Computed values

Task: estimate the evGW0@r2SCAN result for Va_Cd⁰ (next to 2 Se and 2 Te) in monoclinic Mg₂Cd₂Se₃Te (Cm) (32-atom supercell).
Answer: calculated widest gap near the Fermi level 2.240 eV and calculated gap between filled and empty levels 2.240 eV

Q: What does HSE give for the (100) surface of Au2Zn2In (P4/mbm) (7.8 Å film)?
A: The calculated band gap is 0.00 eV.

Task: estimate the r²SCAN result for Va_Mg⁰ (site 1 of 2) in triclinic MgSnSb (P1) (24-site supercell, all Δμ = 0 relative to the elemental phases) (remark: doubtful).
Answer: formation energy 2.11 eV

Task: estimate the HSE result for Cu substituting for Mg in Ca2MgSi2O7 (P-421m) (1 in 4).
Answer: calculated widest gap near the Fermi level 4.433 eV, calculated gap between filled and empty levels 4.433 eV, net spin moment of the cell 1 μB and largest spin moment on one atom 0.781 μB
Experiment gives undoped Ca2MgSi2O7 (P-421m) an optical gap of 7.0 eV (roughly, between 10 K and room temperature, from the excitation spectra of Eu²⁺).